Simulation summary

NiHgAsBr (space group P3m1, trigonal) by SevenNet-l3i5 (machine-learned potential) (remark: doubtful: it relaxed to a cell whose proportions differ from the given one's by over 8%) → softest optical mode frequency at q = 0 (negative if unstable) 22.20 cm^-1
gold aluminum iodide AuAlI4 (space group R-3m, rhombohedral) by r2SCAN → N(E) within ~0.2 eV of EF 0.862 states/eV per atom
hexagonal GaN, -2% uniaxial strain along [1-100] by PBEsol (remark: without LO-TO splitting) → highest optical phonon frequency at Γ 683 cm^-1; vs observed: unstrained GaN (P63mc): highest zone-centre phonon 692 cm⁻¹ (300 K, inelastic x-ray scattering)
SrZrSb2 (space group R-3m) by PBEsol → cell volume per atom 29 Å3/atom
FeRu (space group Pm-3m), +2% biaxial strain in the (001) plane by PBEsol → ρ_calc 10.41 g/cm^3, average nearest-neighbor distance 2.535 Å, min. Ru–1NN distance 2.535 Å, longest Ru bond length in the first coordination shell 2.535 Å, perpendicular strain ε⊥ along the (001) normal -3.498 %
niobium sulfide NbS2, 2D sheet, +1.5% biaxial strain in its plane by PBEsol → N(E) within ~0.2 eV of EF 0.616 states/eV per atom, E(ε) − E(0) 4.624 meV per atom, average in-plane stress σ2D (+ tensile, − compressive) 1.678 N/m
La2Mg3Cd5 intermetallic (space group Amm2, orthorhombic) by LDA → N(E) within ~0.2 eV of EF 0.709 states/eV per atom
alpha-Ta2C (space group P-3m1, trigonal), -1.2% biaxial strain in the (0001) plane by PBEsol → cell volume per atom 13 Å3/atom; vs observed: unstrained Ta2C (P-3m1): volume 13.77 Å³/atom (293 K, diffraction)
magnesium chromium oxide MgCrO4 (space group Cmcm, orthorhombic) by LAK → computed electronic band gap 2.3 eV
SnGeSb4Te8, sheet by HSE03 → CBM depth below vacuum 4.2 eV
HfTiO4 (space group P4/nbm), -0.8% biaxial strain in the (001) plane by PBEsol → computed smallest direct gap 2.986 eV
BiSbSe2Te, 2D sheet, +3% biaxial strain in its plane by MACE-MPA-0 (machine-learned potential) → E(ε) − E(0) 12.26 meV per atom, average in-plane stress σ2D (+ tensile, − compressive) 1.996 N/m
NdPrCo10 (space group Pmmm) by PBE → ΔEf 0.0 eV per atom
indium gallium aluminum phosphide InGaAlP3 (space group Cm, monoclinic) by GW (G0W0 from PBE) → computed smallest direct gap 2.231 eV
RuRh (space group P2/m) by TPSS → computed electronic band gap 0.0 eV
ReNi4 intermetallic (space group I4/m, tetragonal) by PBEsol → ΔEf -0.1 eV per atom